Simulation summary

| formula | space group | case | theory | result | experiment |
|---|---|---|---|---|---|
| eulytine (Bi$_4$Si$_3$O$_{12}$) | - | - | optB86b-vdW | computed least direct gap 4.04 eV | optical gap 4.35 eV (single crystal, transmission cut-off wavelength) |
| Cs2SnP2Se6 | P21/c | - | r²SCAN | energy of formation -0.72 eV/atom | - |
| RuSe2 | Pa-3 | - | vdW-DF-cx | lattice constant a 5.946 Å | a = 5.92 Å (C2 (pyrite type)) |
| antifluorite K$_2$Se | - | at the r2SCAN+rVV10 geometry | LC-ωPBE | computed least direct gap 7.83 eV | - |
| chalcopyrite-type ZnGeP$_2$ | - | r2SCAN-optimized structure | an optimally tuned hybrid with spin-orbit coupling | computed least direct gap 2.05 eV | smallest direct gap 2.34 eV (300 K, reflectance spectra) |
| orthorhombic I | - | - | r2SCAN-L | volume 44.2 Å³/atom | volume 42.63 Å³/atom (diffraction) |
| B2 AlNi | Pm$\bar{3}$m | - | vdW-DF3-opt2 | volume 11.9 Å³/atom | volume 11.96 Å³/atom (diffraction) |
| Cu$_2$Cs$_3$I$_5$ | Pnma | - | r2SCAN-L | energy of formation -1.12 eV/atom | - |